With DFT-PBEsol, we obtain for CuGeY [No. 186] (lattice fixed to that of YAuGe) a nearest-neighbor distance averaged over all atoms of 2.718 Å and a mean bond length between the Cu site and its 3 nearest neighbours of 2.593 Å.
With HISS, we obtain for cuprite (Cu2O) (at p = 8 GPa) a computed smallest direct gap of 2.840 eV. In experiments on Cu2O (cubic, Pn-3m) at ambient pressure, the band gap is 2.17 eV (298 K).
Calculations on Al2Cu5Zn [No. 65] (lattice fixed to that of Ni5ZnAl2) with DFT-r2SCAN yield a near-Fermi-level density of states (DOS, window half-width ≈ 0.2 eV) of 0.222 states/eV per atom.
Calculations on PtSe6SnTi [No. 149] (at p = 6 GPa) with optB88-vdW yield a volume of 21.8 Å3/atom.
With DFT-HSE06, we obtain for FH2K2Rb [No. 139] a computed smallest direct gap of 4.947 eV.
With r²SCAN+D3(BJ)-ATM, we obtain for tetragonal rutile O2Sn a volume of 12.0 Å3/atom. In the lab, it shows a volume of 11.91 Å³/atom (diffraction).
Calculations on In4Sr3 [No. 71] with DFT-PBEsol (remark: doubtful: it relaxed to a cell whose proportions differ from the given one's by over 8%) yield a computed energy band gap of 0.00 eV.
With PET-MAD-S 1.6 (machine-learned potential), we obtain for FH2Na3 [No. 164] an elastic stiffness c44 of 25.05 GPa, a Voigt-Reuss-Hill Poisson ratio ν_VRH of 0.154, an isotropic aggregate V_P of 5.656 km s⁻¹, a polycrystalline shear wave velocity of 3.616 km s⁻¹ and a θ_D^el of 503.6 K.